Calculated properties

Task: estimate the r2SCAN+U result for Cr2TiO4 (space group I4_1/amd) (remark: without LO-TO splitting).
Answer: ω_max(Γ) 784 cm⁻¹

Q: What does r2SCAN give for Bi2WO6 (space group C2/m) (remark: has imaginary modes; without LO-TO splitting)?
A: The ω_max(Γ) is 891 cm⁻¹.
When Bi2WO6 (orthorhombic Aurivillius, Pca21) is measured, the highest zone-centre phonon is 816 cm⁻¹ (powder, 300 K, Raman).

Q: What does r2SCAN give for CaAgAsO4 (space group I-4) (remark: has imaginary modes; without LO-TO splitting)?
A: The ω_max(Γ) is 816 cm⁻¹.

Task: estimate the r2SCAN+U result for double perovskite Ca2CrTaO6 (remark: without LO-TO splitting).
Answer: ω_max(Γ) 829 cm⁻¹

Task: estimate the r2SCAN+rVV10 result for KSmGeSe4 (space group P2_1) (remark: without LO-TO splitting).
Answer: ω_max(Γ) 305 cm⁻¹

Q: What does r2SCAN give for Sr2Sn (space group Pnma) (remark: without LO-TO splitting)?
A: The ω_max(Γ) is 140 cm⁻¹.

Q: What does r2SCAN+rVV10 give for MnN2S2 (space group P-1) (remark: without LO-TO splitting)?
A: The ω_max(Γ) is 2402 cm⁻¹.

Task: estimate the r2SCAN result for Li2PdF6 (space group P4_2/mnm) (remark: without LO-TO splitting).
Answer: ω_max(Γ) 650 cm⁻¹

Task: estimate the PBEsol+U result for Li8IrO6 (space group R-3) (remark: without LO-TO splitting).
Answer: ω_max(Γ) 659 cm⁻¹

Task: estimate the r2SCAN result for Ca2YBiO6 (space group R3) (remark: without LO-TO splitting).
Answer: ω_max(Γ) 642 cm⁻¹

Task: estimate the r2SCAN result for CuAlTiS4 (space group Imma) (remark: without LO-TO splitting).
Answer: ω_max(Γ) 426 cm⁻¹

Q: What does r2SCAN+U give for TaVO4 (space group I4_1md) (remark: without LO-TO splitting)?
A: The ω_max(Γ) is 853 cm⁻¹.